{"formula": "Cr1 Ru1", "sg": "No. 221", "xc": "rSCAN", "volume per atom [Å3/atom]": 13}
{"formula": "Pb2GaNbO6", "sg": "Fm-3m", "xc": "PET-OMat-S (machine-learned potential)", "volume per atom [Å3/atom]": 13}
{"formula": "Al4 B1 Sb5", "sg": "No. 119", "xc": "HSE06", "volume per atom [Å3/atom]": 27}
{"formula": "Ba3Sc2HfO9", "sg": "P-3m1", "xc": "SevenNet-0 (machine-learned potential)", "volume per atom [Å3/atom]": 15}
{"formula": "W4S6TeSe", "sg": "Pm", "xc": "GFN1-xTB (tight binding)", "remark": "doubtful: it relaxed to a cell whose proportions differ from the given one's by over 8%", "volume per atom [Å3/atom]": 17}
{"formula": "CrCo", "sg": "R-3m", "xc": "MACE-MPA-0 (machine-learned potential)", "volume per atom [Å3/atom]": 11}
{"formula": "Ti2I3Br3", "sg": "Amm2", "xc": "rev-vdW-DF2", "volume per atom [Å3/atom]": 32}
{"formula": "Ga1 In7 S4 Se4", "sg": "No. 156", "case": "+3% isotropic strain within the (0001) plane", "xc": "PET-MAD-S 1.6+D3(BJ) (machine-learned potential)", "volume per atom [Å3/atom]": 28}
{"formula": "Nb1 Pt2", "sg": "No. 227", "experimental value": "Nb1 Pt2 (Immm): volume = 15.60 Å³/atom (diffraction)", "xc": "PET-OMat-S (machine-learned potential)", "volume per atom [Å3/atom]": 17}
{"formula": "Al2 O5 Ti1", "sg": "No. 58", "case": "pressurized to 5 GPa", "xc": "rigid-ion Morse (force field)", "volume per atom [Å3/atom]": 11}
{"formula": "ZnAl2SnN4", "sg": "P1", "xc": "PET-OMat-S (machine-learned potential)", "volume per atom [Å3/atom]": 12}
{"formula": "Cr1 Fe1 Mn2", "sg": "No. 225", "xc": "r2SCAN", "remark": "doubtful", "volume per atom [Å3/atom]": 13}